formula, symmetry, system, functional, remark, result, expt.
monoclinic NiSi4Zr4, "C2/m, #12", -, DFT-r2SCAN, -, DOS within ~0.2 eV of EF 0.531 states/eV per atom, -
monoclinic Ag4Co3Cu, "P2/m, #10", +1.5% biaxial strain in the (001) plane, DFT-PBEsol, -, magnetization M 0.63 μ_B/atom, -
tetragonal O5Sr2Y2, "P4/mmm, #123", -, DFT-PBEsol, -, calculated minimum direct band gap 2.403 eV, -
tetragonal GaTaY, "P4/nmm, #129", -, HISS, without LO-TO splitting, highest optical phonon frequency at Γ 212 cm⁻¹, -
cubic N2O6Zn, "Pa-3, #205", -2.4% uniaxial strain along [110], DFT-PBEsol, -, directional harmonic mean hole mass ⟨1/mh*⟩⁻¹ 3.449 m_0; strain energy per atom 1.089 meV/atom; longitudinal stress in uniaxial tension (+) or compression (−) -0.961 GPa, -
monoclinic HfO5W, "C2/m, #12", +1% uniaxial strain along [001], AM05, doubtful, conduction-band effective mass 1.33 m_0, -
Co5Al, P-62m, -2% biaxial strain in the (0001) plane, DFT-PBEsol, -, magnetization M 1.09 μ_B/atom, -
tetragonal caesium tetrafluoroargentate(III) (CsAgF4), "P4/mmm, #123", on the lattice of CsCuF4, DFT-PBEsol, -, DOS within ~0.2 eV of EF 0.205 states/eV per atom, -
orthorhombic InSi3Sr4, "Pmm2, #25", -, N12, -, E_form -0.30 eV/atom, -
tetragonal Co2GaU2, "P4/mbm, #127", -, DFT-PBEsol, -, mean atomic volume 16.3 Å^3/atom, -
tetragonal Cd2HgSe3, "I4/mmm, #139", -, DFT-PBEsol, -, mean atomic volume 22.6 Å^3/atom, -
tetragonal ordered Ga2CS0.5Se0.5, "I-4, #82", -, DFT-r2SCAN, -, bulk modulus B 109 GPa, -
4H-elemental silver, "P63/mmc, #194", -3% uniaxial strain along [0001], DFT-HSE06, -, DOS within ~0.2 eV of EF 0.236 states/eV per atom; average Fermi velocity 15.73 10⁵ m/s, -
monoclinic ordered Hf0.5Ti0.5Si0.5Ge0.5, "P21/m, #11", +1.6% biaxial strain in the (001) plane, DFT-PBEsol, -, DOS within ~0.2 eV of EF 0.373 states/eV per atom; strain energy per atom 6.248 meV/atom; mean in-plane normal stress in the tension-positive convention 3.855 GPa, -
rock-salt cadmium(II) sulfide, "Fm-3m, #225", +3.6% biaxial strain in the (111) plane, DFT-PBEsol, -, strain energy per atom 20.08 meV/atom; mean in-plane normal stress in the tension-positive convention 4.377 GPa, -
PdCoSn, P4/nmm, -, DFT-r2SCAN, doubtful, E_form -0.08 eV/atom, -
monoclinic HIOSr, "C2/m, #12", on the lattice of SrHOBr, DFT-r2SCAN, -, θD from elastic constants 182.8 K, -
orthorhombic hafnium dioxide (HfO2), "Pbcn, #60", -1.5% uniaxial strain along [001], DD-RSH-CAM, -, calculated minimum direct band gap 7.580 eV, "unstrained HfO2 (monoclinic, P21/c): smallest direct gap = 5.61 eV (powder, 300 K, diffuse reflectance)"
triclinic C18H12F4, "P-1, #2", "+2% uniaxial strain along [010], other dimensions held", non-SCC DFTB+LJ (tight binding), doubtful, directional harmonic mean hole mass ⟨1/mh*⟩⁻¹ 3.615 m_0, -
orthorhombic ordered In0.375Ga0.625Sb0.625As0.375, "Pmm2, #25", -, DFT-PBEsol, -, mean atomic volume 28.5 Å^3/atom, -
MgAu2Ga, Fm-3m, -, MS1, -, calculated energy band gap 0.00 eV, -
CsCl-type AuTi, -, at 5 GPa, DFT-PBEsol, -, magnetization M 0.27 μ_B/atom, -
Lu2O, P-3m1, -, BLYP, -, DOS within ~0.2 eV of EF 1.052 states/eV per atom; average Fermi velocity 2.841 10⁵ m/s, -
monoclinic CaLa3Pt2Si2, "Pm, #6", -, DFT-r2SCAN, -, unit-cell parameter a 5.596 Å; cell parameter along the b axis 4.387 Å; length of lattice vector c 8.504 Å; density 7.343 g cm⁻³; mean nearest-neighbour distance 2.738 Å, -
monoclinic SSe5Ti3, "Cm, #8", -, DFT (LDA), -, DOS within ~0.2 eV of EF 0.294 states/eV per atom, -
cubic Au7Co, "Fm-3m, #225", -, DFT-HSE06, not the ground state, bulk modulus B 145 GPa, -
CrSi, P21/c, -2% uniaxial strain along [100], DFT-r2SCAN, -, mean atomic volume 11.6 Å^3/atom, unstrained CrSi (P213): volume = 12.33 Å³/atom (diffraction)
monoclinic Cs2HgSe2, "C2/m, #12", "+2.4% biaxial strain in the (001) plane, other dimensions held", HSEsol, -, calculated minimum direct band gap 2.484 eV, "unstrained Cs2HgSe2 (Pbam): optical gap = 2.9 eV (powder, diffuse reflectance onset)"
orthorhombic AlFe14Mn, "Cmmm, #65", +0.5% uniaxial strain along [001], DFT-r2SCAN, -, DOS within ~0.4 eV of EF 0.733 states/eV per atom; spin polarization ratio near the Fermi energy -14.99 %; max. atomic spin moment ms 2.591 Bohr magnetons, -
monoclinic CaCl4Sn, "C2/m, #12", -, r2SCAN+rVV10, -, mean atomic volume 28.4 Å^3/atom, -
tetragonal CrLaRuSi2, "I-4m2, #119", -, DFT (LDA), -, magnetization M 0.38 μ_B/atom, -
CoGa2, Fddd, -, BEEF-vdW, -, DOS within ~0.4 eV of EF 0.634 states/eV per atom, -